{"formula": "MoB₃", "sg": "R3̄m, no. 166", "xc": "HSE06", "density of states within about 0.2 eV of the Fermi energy [states/eV per atom]": 0.090}
{"formula": "ICl", "sg": "P21/c", "expt.": "volume 35.72 Å³/atom (diffraction)", "xc": "HSE06+D3(BJ)", "atomic volume [Å^3/atom]": 33.2}
{"formula": "Ti2Co3NiAl6", "sg": "I4mm", "case": "at 3 GPa", "xc": "PBEsol", "density of states within about 0.4 eV of the Fermi energy [states/eV per atom]": 0.623}
{"formula": "ScRhAu₂", "sg": "P4/mmm, no. 123", "xc": "BEEF-vdW", "atomic volume [Å^3/atom]": 17.3}
{"formula": "3R-TaSe₂", "case": "+4.5% shear strain between [1-100] and [11-20]", "expt.": "unstrained TaSe2 (R3m): band gap 0 eV (a metal, no gap)", "xc": "r2SCAN+D3(BJ)", "calculated band gap [eV]": 0.00}
{"formula": "Ga₅P₂As₂Sb", "sg": "R3m, no. 160", "case": "at 6 GPa", "xc": "r2SCAN", "lattice constant a [Å]": 3.916, "lattice parameter c [Å]": 48.13, "crystallographic density Dx [g cm⁻³]": 5.318, "average nearest-neighbor distance [Å]": 2.365, "shortest bond length from Ga to its first coordination sphere [Å]": 2.298, "longest Ga–X distance (X = first-shell neighbor) [Å]": 2.574}
{"formula": "ZnSiSb2", "sg": "I-42d", "xc": "PET-OMAD-S (machine-learned potential)", "min. optical phonon freq. at Γ (imag. as negative) [cm⁻¹]": 60.73, "isotropic average of the lattice thermal conductivity tensor at 300 K [W m-1 K-1]": 19.48, "phonon thermal conductivity κph in the plane normal to c at 300 K [W m-1 K-1]": 19.47, "lattice thermal conductivity parallel to c (300 K) [W m-1 K-1]": 19.51, "directionally averaged lattice thermal conductivity at 300 K without isotope scattering [W m-1 K-1]": 19.93}
{"formula": "ThNBr", "sg": "P4/nmm", "expt.": "a = 4.11, c = 7.468 Å (PbFCl type)", "xc": "PBEsol", "lattice constant a [Å]": 4.066, "lattice parameter c [Å]": 7.474, "crystallographic density Dx [g cm⁻³]": 8.763, "average nearest-neighbor distance [Å]": 2.653}
{"formula": "MgWSe₄", "sg": "C2/c, no. 15", "xc": "HSE12", "calculated lowest direct bandgap [eV]": 0.947}
{"formula": "Ba₂MgSeO₆", "sg": "Fm3̄m, no. 225", "xc": "mTASK", "remark": "doubtful", "hole conductivity effective mass (directional harmonic mean) [m₀]": 1.464}
{"formula": "β-cristobalite SiO₂", "sg": "I4̄2d, no. 122", "case": "+3% shear strain between [110] and [001]", "expt.": "unstrained SiO2 (P42/mnm): optical gap 8.75 eV (single crystal, 290 K, optical absorption threshold)", "xc": "DD-r2SCANH", "calculated lowest direct bandgap [eV]": 10.53}
{"formula": "BaInP", "sg": "P3m1", "xc": "r2SCAN", "remark": "doubtful: two programs disagree under PBEsol", "calculated lowest direct bandgap [eV]": 0.770}
{"formula": "HfTi3Ga2", "sg": "P-3m1", "xc": "MACE-MPA-0 (machine-learned potential)", "atomic volume [Å^3/atom]": 17.0}
{"formula": "MgBi₂Te₄", "sg": "R3̄m, no. 166", "case": "+1.2% shear strain between [0001] and [1-100]", "xc": "LDA", "calculated band gap [eV]": 0.39}
{"formula": "CdHg3Se4", "sg": "P-43m", "xc": "PBEsol", "isotropic average of the lattice thermal conductivity tensor at 300 K [W m-1 K-1]": 1.140, "directionally averaged lattice thermal conductivity at 300 K without isotope scattering [W m-1 K-1]": 1.144}
{"formula": "SrCdS₂O₈", "sg": "R3̄, no. 148", "xc": "PBEsol", "compression modulus [GPa]": 61}
{"formula": "Sc₂VZn", "sg": "P4/mmm, no. 123", "xc": "optB86b-vdW", "remark": "not the ground state; doubtful", "density of states within about 0.2 eV of the Fermi energy [states/eV per atom]": 1.232, "Fermi velocity averaged over the Fermi surface [10⁵ m/s]": 2.229}
{"formula": "Mg2STe", "sg": "R3m", "case": "+3% biaxial strain in the (0001) plane", "xc": "PBEsol", "min. optical phonon freq. at Γ (imag. as negative) [cm⁻¹]": 62.33, "isotropic average of the lattice thermal conductivity tensor at 300 K [W m-1 K-1]": 8.165, "phonon thermal conductivity κph in the plane normal to c at 300 K [W m-1 K-1]": 8.952, "lattice thermal conductivity parallel to c (300 K) [W m-1 K-1]": 6.590, "directionally averaged lattice thermal conductivity at 300 K without isotope scattering [W m-1 K-1]": 8.520}
{"formula": "Pd₃In", "sg": "Pm3̄m, no. 221", "case": "+1.6% uniaxial strain along [110]", "xc": "r2SCAN", "atomic volume [Å^3/atom]": 16.0}
{"formula": "Cd₂GeO₄", "sg": "I4̄2m, no. 121", "expt.": "Cd2GeO4 (amorphous): electron mass 0.33 m_e", "xc": "OFR2", "effective mass of electrons [m₀]": 0.24}
{"formula": "Ga₃AlPAs₃", "sg": "Amm2, no. 38", "xc": "LDA", "remark": "doubtful: it includes the strain energy of another functional's geometry", "formation enthalpy [eV/atom]": -0.36}
{"formula": "CaMgS₂", "sg": "P4/mmm, no. 123", "case": "+3.6% biaxial strain in the (001) plane, other dimensions held", "xc": "HSE06", "calculated lowest direct bandgap [eV]": 2.905, "elastic strain energy [meV per atom]": 24.40, "⟨σ∥⟩ (tension positive) [GPa]": 4.862}
{"formula": "Mn₂CoGa", "sg": "F4̄3m, no. 216", "case": "+1.6% biaxial strain in the (111) plane", "xc": "PBEsol", "remark": "doubtful", "min. optical phonon freq. at Γ (imag. as negative) [cm⁻¹]": 208.7}
{"formula": "InGa2AlSb4", "sg": "Amm2", "case": "-2% biaxial strain in the (100) plane", "xc": "MACE-MPA-0 (machine-learned potential)", "elastic strain energy [meV per atom]": 7.538, "⟨σ∥⟩ (tension positive) [GPa]": -1.946}
{"formula": "Mg3Hg3S4Te2", "sg": "P3m1", "xc": "PBEsol", "elastic modulus C44 [GPa]": 11.02, "Poisson's ratio (Voigt–Reuss–Hill average)": 0.369, "longitudinal acoustic velocity (polycrystalline average) [km/s]": 3.548, "polycrystalline shear wave velocity [km/s]": 1.614, "Debye characteristic temperature from elastic data [K]": 180.2}
{"formula": "Zr₂Co₂BiSb", "sg": "P4̄m2, no. 115", "case": "1 + 1 superlattice", "xc": "evGW0@r2SCAN", "calculated band gap [eV]": 1.00}
{"formula": "CmCo₂", "sg": "Fd3̄m, no. 227", "case": "on the lattice of CmPt2", "xc": "PBEsol+SOC", "calculated band gap [eV]": 0.00}
{"formula": "ClF₅", "sg": "Cmc2₁, no. 36", "xc": "LDA", "calculated lowest direct bandgap [eV]": 3.618}
{"formula": "BeZnTe₂", "sg": "Pmn2₁, no. 31", "xc": "PET-OMat-S+D3(BJ) (machine-learned potential)", "Debye characteristic temperature from elastic data [K]": 265.1}
{"formula": "Sn₂OFBr", "sg": "Cmme, no. 67", "xc": "LDA", "effective mass of electrons [m₀]": 0.29}
{"formula": "BeCu₂BrCl₃", "sg": "Cm, no. 8", "case": "-1.6% biaxial strain in the (010) plane", "xc": "GFN1-xTB (tight binding)", "atomic volume [Å^3/atom]": 22.0}
{"formula": "HfSi₂S₆", "sg": "P3̄1m, no. 162", "xc": "PET-MAD-S 1.6+D3(BJ) (machine-learned potential)", "polycrystalline shear modulus in the Voigt-Reuss-Hill approximation [GPa]": 20.18, "Hill-averaged Young's modulus [GPa]": 50.42, "maximum zone-centre phonon frequency ω_max of the modelled cell [cm⁻¹]": 483.1, "mixing energy relative to SiS₂ and HfS₂ in the P3̄m1 structure [meV per atom]": 87.30, "Poisson's ratio (Voigt–Reuss–Hill average)": 0.249}